## β-rhenium dioxide, spin-restricted
r2SCAN results
V/N: 10.4 Å³ per atom
expt.: ReO2 (Pbcn): volume 10.41 Å³/atom (diffraction)

## As4 Cu1 Ga1 Si2 in I-42m, No. 121
HSE06 results
calculated Eg (direct): 0.78 eV

## P2 S2 Se1 in Cm, No. 8
HSE06 results
calculated Eg (direct): 2.83 eV

## Co1 F7 Fe1 in P-1, No. 2
r2SCAN results
ρ: 3.73 g/cm^3
decomposition energy ΔEd (compound minus competing phases): 9 meV per atom
cohesion energy: 3.89 eV/atom

## double perovskite Ba2CaReO6 in Fm-3m, No. 225, species: InP
r2SCAN results
energy given off on taking up solid InP: 2.90 eV per formula unit
InP mass uptake (step 1): 30.5 %

## Mg1 P1 S4 Tl1 in I222, No. 23, gap: HSE06, wavelength: 589, thickness: 500
r²SCAN+rVV10 with independent particles and HSE06's gap results
high-frequency dielectric constant ε∞ in the independent-particle approximation: 4.95

## FeBrF2 in P4/nmm, transition: Néel
PBE force theorem results
Curie–Weiss temperature from the magnetic force theorem: -1020 K
magnon bandwidth from the magnetic force theorem: 121 meV
spin-wave velocity (magnetic force theorem): 48.4 km s⁻¹

## Fe2 Mn1 O9 Sm3 in P1, No. 1
r2SCAN results
V/N: 11.5 Å³ per atom